Simulation summary

Calculations on 3R-WS2 (R3m) with rev-vdW-DF2 yield a directionally averaged hole effective mass (harmonic mean) of 0.676 m₀. In the lab, WS2 (single-layer 2H, P63/mmc) shows a hole mass of 0.45 m_e (monolayer, doped, 85 K, ARPES).
Calculations on Zr2GeSi3 (C2) with r2SCAN yield a mean density of states in a window of roughly ±0.4 eV centred on EF of 0.307 states/eV per atom.
With PW91, we obtain for MoNiCuAl (Pmmm) a mean density of states in a window of roughly ±0.4 eV centred on EF of 0.954 states/eV per atom.
Calculations on Ag substituting for Pb in beta-PbO (Pbcm) (1 in 16) with r²SCAN+rVV10 yield a ΔE_sub of 3.27 eV.
Calculations on a neutral missing selenium atom (v_Se) in Zn4SeS3 (P-43m) (supercell of 32 atoms) with r2SCAN yield an average outward relaxation of the first-neighbor shell around the defect of -0.370 Å and a maximum host-atom displacement Δr_max of 0.370 Å.
With LDA, we obtain for cubic spinel ZnIn2O4 a bulk modulus B0 of 165 GPa.
Calculations on the (11-20) NaNbSeS surface (P-6m2) (5.1 Å thick layer) with PET-MAD-S 1.6 (machine-learned potential) yield a surface energy σ of 1.04 J/m².
Calculations on the (001) surface of Cr (Im-3m) (8.5 Å film) with r2SCAN (remark: doubtful) yield a calculated electronic band gap of 0.00 eV. In experiments on bulk Cr (Im-3m), the band gap is 0 eV (a metal, no gap).
With LDA (VWN), we obtain for the (110) surface of NbRuCoAl (P4mm) (8.7 Å film) (remark: doubtful: it includes the strain energy of another functional's geometry) a surface energy σ of 2.14 J/m².
With PBE+D3, we obtain for In3Al2As5 (Imm2) an electron band mass of 0.05 m₀.
With r2SCAN, we obtain for a free-standing 2D crystal of β-MgCl2 (1 ML) (remark: doubtful: it includes the strain energy of another functional's geometry) a ΔEf of -2.14 eV per atom.
Calculations on Ga substituting for Co in Heusler MnCo2Si (Fm-3m) (1 in 16) with PBEsol yield an a of 5.592 Å, a mean distance between the dopant and its 8 nearest neighbours of 2.489 Å and a ΔV_atom/V_atom of 1.751 %.